Computed values

With PBEsol, we obtain for Pd3CoB4 in Pm a crystallographic density Dx of 9.090 g/cm³, a mean nearest-neighbour distance of 1.988 Å, a cell length a of 4.198 Å, a lattice parameter b of 3.088 Å, a unit cell dimension c of 5.960 Å and an angle between the a and c axes of the conventional cell of 94.96 °.
Calculations on La2MnAlO6 (lanthanum manganese aluminum oxide) in P4/mmm, no. 123 with PBEsol yield a crystallographic density Dx of 6.868 g/cm³, a mean nearest-neighbour distance of 2.049 Å, a cell length a of 3.815 Å, a unit cell dimension c of 7.569 Å and a mean distance d_avg of the 6 nearest atoms from the Mn site of 1.913 Å.
Calculations on InGa2Al3P6 (indium gallium aluminum phosphide) in P31m, no. 157 with PBE yield a crystallographic density Dx of 3.326 g/cm³, a mean nearest-neighbour distance of 2.397 Å, a cell length a of 6.817 Å, a unit cell dimension c of 6.464 Å and a mean distance d_avg of the 4 nearest atoms from the P site of 2.417 Å.
With PBEsol, we obtain for CdCo3O4 (cadmium cobalt oxide) in Pm, no. 6 (remark: not the ground state) a crystallographic density Dx of 6.131 g/cm³, a mean nearest-neighbour distance of 1.949 Å, a cell length a of 5.352 Å, a lattice parameter b of 3.198 Å, a unit cell dimension c of 5.591 Å and an angle between the a and c axes of the conventional cell of 90.74 °.
With PBEsol, we obtain for NaTi2CP in P4mm a crystallographic density Dx of 2.870 g/cm³, a mean nearest-neighbour distance of 2.232 Å, a cell length a of 4.011 Å, a unit cell dimension c of 5.816 Å and an average distance from the Na site to its first coordination shell of 2.481 Å.
Calculations on K2WAgCl6 (potassium tungsten silver chloride) in Fm-3m, no. 225 with PBEsol yield a crystallographic density Dx of 3.830 g/cm³, a mean nearest-neighbour distance of 2.648 Å, a cell length a of 10.03 Å and a mean distance d_avg of the 2 nearest atoms from the Cl site of 2.509 Å.
Calculations on antiperovskite Ca3NBi with r²SCAN yield a crystallographic density Dx of 4.860 g/cm³, a mean nearest-neighbour distance of 2.650 Å, a cell length a of 4.895 Å and a mean distance d_avg of the 2 nearest atoms from the Ca site of 2.447 Å. Measurements on it find a = 4.888 Å (powder X-ray diffraction).
Calculations on Hf2PtSe4Te2 in P3m1, no. 156 with r²SCAN+D3(BJ) yield a crystallographic density Dx of 8.169 g/cm³, a mean nearest-neighbour distance of 2.682 Å, a cell length a of 3.782 Å, a unit cell dimension c of 18.43 Å and a mean distance d_avg of the 6 nearest atoms from the Pt site of 2.525 Å.
With PBEsol, we obtain for ZrSiO4 in F-43m a crystallographic density Dx of 2.170 g/cm³, a mean nearest-neighbour distance of 1.687 Å, a cell length a of 8.248 Å and a mean distance d_avg of the 4 nearest atoms from the Zr site of 1.934 Å. As measured, ZrSiO4 (zircon, I41/amd) has a density of 4.68 g/cm³ (298 K, approximate).
With PBEsol, we obtain for CdMnS2 (cadmium manganese sulfide) in Cm, no. 8 a crystallographic density Dx of 4.213 g/cm³, a mean nearest-neighbour distance of 2.417 Å, a cell length a of 13.30 Å, a lattice parameter b of 4.028 Å, a unit cell dimension c of 6.920 Å and an angle between the a and c axes of the conventional cell of 100.1 °.
With PBEsol, we obtain for intermetallic NbOs2 in Fd-3m, no. 227 a crystallographic density Dx of 16.70 g/cm³, a mean nearest-neighbour distance of 2.700 Å, a cell length a of 7.222 Å and a mean distance d_avg of the 6 nearest atoms from the Os site of 2.553 Å.
Calculations on SbGa4PAs4 in Cm, no. 8 with PBE yield a crystallographic density Dx of 4.862 g/cm³, a mean nearest-neighbour distance of 2.490 Å, a cell length a of 13.22 Å, a lattice parameter b of 4.066 Å, a unit cell dimension c of 10.66 Å and an angle between the a and c axes of the conventional cell of 119.3 °.
Calculations on HfZrO4 (hafnium zirconium oxide) in Cmmm, no. 65 with PBEsol yield a crystallographic density Dx of 7.386 g/cm³, a mean nearest-neighbour distance of 2.079 Å, a cell length a of 6.821 Å, a lattice parameter b of 6.834 Å, a unit cell dimension c of 3.219 Å and a shortest distance between zirconium and a neighbouring atom of 2.092 Å.
With PBEsol, we obtain for B4 MgO a crystallographic density Dx of 2.828 g/cm³, a mean nearest-neighbour distance of 1.974 Å, a cell length a of 3.301 Å, a unit cell dimension c of 5.015 Å and a mean distance d_avg of the 4 nearest atoms from the Mg site of 1.979 Å. Experiment gives MgO (Fm-3m) a density of 3.58 g/cm³ (Irtran 5).
Calculations on Y2Lu5GaN8 (yttrium lutetium gallium nitride) in P4/mmm, no. 123 with PBEsol yield a crystallographic density Dx of 9.835 g/cm³, a mean nearest-neighbour distance of 2.300 Å, a cell length a of 4.724 Å, a unit cell dimension c of 9.341 Å and a mean distance d_avg of the 6 nearest atoms from the Lu site of 2.352 Å.
Calculations on BaSi (barium silicide) in Cmcm, no. 63 with PBEsol yield a crystallographic density Dx of 4.514 g/cm³, a mean nearest-neighbour distance of 2.919 Å, a cell length a of 4.965 Å, a lattice parameter b of 11.98 Å, a unit cell dimension c of 4.091 Å and a mean distance d_avg of the 2 nearest atoms from the Si site of 2.468 Å. When it is measured, the density is 4.433 g/cm³ (X-ray) and a = 5.028, b = 11.929, c = 4.131 Å (diffraction, on the paper's own axes).
With PBEsol, we obtain for W in Fm-3m a crystallographic density Dx of 19.10 g/cm³, a mean nearest-neighbour distance of 2.827 Å, a cell length a of 3.998 Å and a mean distance d_avg of the 12 nearest atoms from the W site of 2.827 Å. When W (Im-3m) is measured, the density is 19.3 g/cm³ (bulk). When W (cubic close packed, Fm-3m) is measured, a = 4.17 Å (film, evaporated on to cold surface).
Calculations on TiWN2 (titanium tungsten nitride) in P3m1, no. 156 with r²SCAN yield a crystallographic density Dx of 10.80 g/cm³, a mean nearest-neighbour distance of 2.139 Å, a cell length a of 2.872 Å and a unit cell dimension c of 16.77 Å.
With LDA, we obtain for Sr2SnNbO6 in P4/mmm a crystallographic density Dx of 6.184 g/cm³, a mean nearest-neighbour distance of 2.171 Å, a cell length a of 5.689 Å, a unit cell dimension c of 4.006 Å and a mean distance d_avg of the 6 nearest atoms from the Sn site of 2.013 Å.
Calculations on HfSnSe4 (hafnium tin selenide) in Cmmm, no. 65 with PBE yield a crystallographic density Dx of 6.166 g/cm³, a mean nearest-neighbour distance of 2.668 Å, a cell length a of 9.004 Å, a lattice parameter b of 9.207 Å, a unit cell dimension c of 3.983 Å and a mean distance d_avg of the 3 nearest atoms from the Se site of 2.705 Å.
With PBE+D3(BJ), we obtain for SbB2As3 in P-6m2, no. 187 a crystallographic density Dx of 4.907 g/cm³, a mean nearest-neighbour distance of 2.201 Å, a cell length a of 3.442 Å, a unit cell dimension c of 24.29 Å and an average distance from the Sb site to its first coordination shell of 2.627 Å.
With PBEsol, we obtain for MgHgZnS3 (magnesium mercury zinc sulfide) in P3m1, no. 156 a crystallographic density Dx of 5.960 g/cm³, a mean nearest-neighbour distance of 2.583 Å, a cell length a of 3.694 Å, a unit cell dimension c of 9.113 Å and a mean distance d_avg of the 6 nearest atoms from the Hg site of 2.722 Å.
With PBEsol, we obtain for PbWO5 (lead tungsten oxide) in Pm, no. 6 a crystallographic density Dx of 8.050 g/cm³, a mean nearest-neighbour distance of 1.932 Å, a cell length a of 3.787 Å, a lattice parameter b of 3.800 Å, a unit cell dimension c of 6.758 Å and an angle between the a and c axes of the conventional cell of 92.41 °.
Calculations on NbSeTe in P-3m1, no. 164 with PBE+D3(BJ) yield a crystallographic density Dx of 7.090 g/cm³ and a mean nearest-neighbour distance of 2.656 Å.